With HSE06+D3, we obtain for InSbS3 in Cmc21 a calculated energy band gap of 1.34 eV.
With HSEsol+SOC, we obtain for Cd4Sb2Se in I4/mmm a calculated energy band gap of 0.00 eV.
Calculations on CrF6 in R-3 (under 4 GPa) with DFT-HSE06 yield a calculated energy band gap of 3.08 eV.
With DFT-HSE06, we obtain for CdI3 in C2 (+0.8% biaxial strain in the (100) plane) a calculated energy band gap of 2.77 eV.
In the lab, unstrained TiS3 (P21/m) shows an optical gap of 1.0 eV (rounded literature value). Calculations on TiS3 in P21/m (+5.4% shear, axes [100] and [010]) with MGGAC yield a calculated energy band gap of 0.49 eV.
With HSE03, we obtain for Ti6Y2N in P-3m1 a calculated energy band gap of 0.00 eV.
Calculations on MgAg2SiTe4 in I-42m (uniaxial strain ∥ [110]: -1.5%, transverse dimensions constant) with M08-SO yield a calculated energy band gap of 3.01 eV.
Calculations on Mn2CoGe in P4/mmm (-3% (001) biaxial strain) with HSE12 (remark: doubtful: it relaxed to a cell whose proportions differ from the given one's by over 8%) yield a calculated energy band gap of 0.00 eV.